r2SCAN gives Ca3Ni4Ge4 (space group I-43m) a ρ of 5.53 g/cm³, an energy above the convex hull of competing phases of -1 meV/atom, a cohesive energy (E_coh) of 4.24 eV/atom and a total DOS at the Fermi energy of 0.69 per eV per atom.
r2SCAN predicts that AgScSe2 (space group R3m) has an E_form of -1.3 eV/atom.
r2SCAN+rVV10 predicts that Ba2ZnO3 (space group C2/c) has a bulk modulus B of 88 GPa.
r2SCAN gives GdGaGe (space group P3m1) an E_form of -0.7 eV/atom.
r2SCAN predicts that the (310) surface of KB6 (space group Pm-3m) has a work function φ of 3.5 eV.
a hydrogen-like model (on r2SCAN's band mass) gives F on O's site in InTa3O9 (space group P21/m) (remark: a hydrogen-like estimate) a donor level below the CBM (HSE06) of 0.00 eV and a distance of the deepest charge transition level from the closer band edge, calculated with HSE06 of 0.00 eV.
r2SCAN predicts that Sc2CoAl8 (space group P4/mmm) has an E_form of -0.5 eV/atom.
r2SCAN+U gives chervetite (lead pyrovanadate) an average volume per atom of 15 Å^3/atom. Experiment gives Pb2V2O7 (P21/c) a volume of 14.86 Å³/atom (diffraction).
r2SCAN+U gives Sr16BiSc7W8O48 (space group P-1) (remark: the magnetic order is undecided) a magnetic moment of 0.1 Bohr magnetons per atom.
r2SCAN predicts that the (010) surface of wolframite-type InVO4 (space group P2/c) (another cut) has a surface energy per unit area of 0.7 J m-2.
r2SCAN predicts that Ba2Mg6Sn3 (space group P-62m) has a modulus of rigidity (G) of 27 GPa and a Young's modulus (Y) of 65 GPa.
r2SCAN predicts that Er3GeN2 (space group P63/mmc) (remark: 4f moments left out) has a magnetic moment of 0.0 Bohr magnetons per atom.
r2SCAN predicts that MgSnAsP (space group Cc) has a computed band gap of 1.3 eV.
r2SCAN predicts that Sr4ZnO5 (space group I4) has an average volume per atom of 16 Å^3/atom.
r2SCAN gives SrCeN2 (space group R-3m) an E_form of -1.4 eV/atom.
evGW0 from r2SCAN gives Na7Al2Sb5 (space group P21/m) a minimum vertical QP gap in eigenvalue-only self-consistent GW with fixed W (evGW0) of 1.31 eV.
r2SCAN predicts that PbTi2O5 (space group Pmmn) has a ρ of 5.78 g/cm³, an energy above the convex hull of competing phases of 39 meV/atom and a cohesive energy (E_coh) of 6.10 eV/atom.
r2SCANh gives Y3Ag4Sb(SO4)8 (space group Cm) (spin-paired calculation) an E_form of -1.8 eV/atom.
r2SCAN gives LiY3Al2 (space group P-3m1) (elements: metals) a minimum anti-site pair energy of 0.32 eV.
r2SCAN+rVV10 predicts that a (210)-oriented inverse perovskite Ca3SnO surface has a surface energy per unit area of 1.2 J m-2.
r2SCAN gives a (100)-oriented Sc3ZrO surface (space group P4/mmm) an adsorption energy of intact NH3 (r²SCAN) of -1.12 eV.
r2SCAN+rVV10 predicts that a (110)-oriented Cd3BeTe4 surface (space group I-42m) (against: water) has an ionization energy (IE) calculated with a semilocal XC functional of 5.46 eV and an E_vac − E_CBM (semilocal DFT) of 3.65 eV.
r2SCAN+rVV10 predicts that a (10-12)-oriented Sc3SnN2 surface (space group P63/mmc) has a surface energy per unit area of 1.7 J m-2.
r2SCAN+rVV10 predicts that Sc5SbTe4 (space group I4/m) has a ρ of 5.65 g/cm³, an energy above the convex hull of competing phases of 53 meV/atom, a cohesive energy (E_coh) of 4.67 eV/atom and a total DOS at the Fermi energy of 0.68 per eV per atom.